First-principles data

w-BN [P63mc], +0.8% biaxial strain in the (11-20) plane; mBJ; mean electron effective mass: 0.44 m_e
tetragonal ordered Cd0.5Zn0.5Se [#115], uniaxially strained by -3% along [001]; Stillinger-Weber (force field); energy relative to the unstrained cell: 4.549 meV/atom; uniaxial stress, positive in tension: -1.906 GPa
tetragonal HfS4Sn [#82]; PET-OMAD-S (machine-learned potential); elastic constant C44: 11.13 GPa; Poisson's ratio (Hill average): 0.251; longitudinal speed of sound in a polycrystal: 2.288 km/s; transverse speed of sound in a polycrystal: 1.319 km/s; elastic Debye temperature: 143.6 K
monoclinic B2NP [#8], uniaxially strained by +1.5% along [010]; r2SCAN+D3(BJ); energy relative to the unstrained cell: 3.579 meV/atom; uniaxial stress, positive in tension: 8.340 GPa
zincblende CdSe [#216], under an applied pressure of 3 GPa; Stillinger-Weber (force field); volume: 26 Å³/atom; vs expt.: CdSe (P63mc) at ambient pressure: volume = 28.05 Å³/atom (diffraction)
cubic GePtZr [#216], ε_biax = -1% in the (111) plane; PBE; calculated band gap: 1.1 eV
Mg2Si [Fm-3m]; LDA; volume: 20 Å³/atom; vs expt.: volume = 21.22 Å³/atom (diffraction)
cubic Nb [#229]; PBEsol; bulk modulus: 183 GPa; vs expt.: bulk modulus = 170.7 GPa (298 K, ultrasonic pulse superposition)
AlBNP [P3m1], +2.4% biaxial strain in the (0001) plane, other dimensions held; PBEsol; calculated band gap: 1.1 eV
tetragonal NiRuSi2 [#123]; AM05; volume: 12 Å³/atom
zincblende SZn; PBE0; calculated band gap: 4.2 eV; vs expt.: band gap = 3.54 eV (zincblende, 300 K, direct)
tetragonal GaRu2Ti [#123]; PBE; volume: 14 Å³/atom
Cs3RbF4 [Pm-3m]; PBEsol; birefringence (extraordinary less ordinary index): 0.000
tetragonal InN3Sc2 [#139], uniaxially strained by +2.4% along [001]; HSE06; calculated smallest direct gap: 1.625 eV
rhombohedral B6Nb2Zr [#166]; PBEsol; longitudinal speed of sound in a polycrystal: 9.326 km/s; transverse speed of sound in a polycrystal: 5.790 km/s; elastic Debye temperature: 900.6 K
cubic ordered SrTe0.75S0.25 [#221]; PBE+D3(BJ); hole mass (harmonic mean over directions): 0.313 m_e